DFT results

[DFT-r2SCAN] half-Heusler MgPtSb (space group F-43m), +1% biaxial strain in the (110) plane: density = 9.006 g/cm3, mean nearest-neighbor separation = 2.726 Å, shortest Sb nearest-neighbour distance = 2.727 Å, distance from Sb to its farthest first-shell neighbor = 2.741 Å, strain perpendicular to the (110) plane = -1.036 %
[DFT-HSE06] LuCo2Ge2 (space group I4/mmm): min. optical phonon freq. at Γ (imag. as negative) = 108.9 1/cm
[SevenNet-0+D3(BJ) (machine-learned potential)] BaSeSO₆ (space group R3, #146): V/N = 20.4 Å³/atom
[HSE06+D3(BJ)] 2H-WSe2 (space group P63/mmc), at 1 GPa: computed electronic band gap = 1.41 eV [experiment: WSe2 (2H, P63/mmc) at ambient pressure: band gap 1.2 eV]
[MACE-MPA-0 (machine-learned potential)] W₄VN₅ (space group P6̄m2, #187): V/N = 9.6 Å³/atom
[optB88-vdW] Sr2PCl (space group R-3m), on the lattice of Ba2PCl: hole effective mass (harmonic mean over directions) = 0.768 mₑ
[DFT-r2SCAN] BaSrSeSO₈ (space group P3m1, #156): computed electronic band gap = 4.95 eV
[PBEsol+DMFT] CaInMnF₆ (space group P312, #149): largest lasting magnetic moment of any d shell in the paramagnetic regime = 4.809 μ_B, maximum equal-time d-shell moment = 4.828 μ_B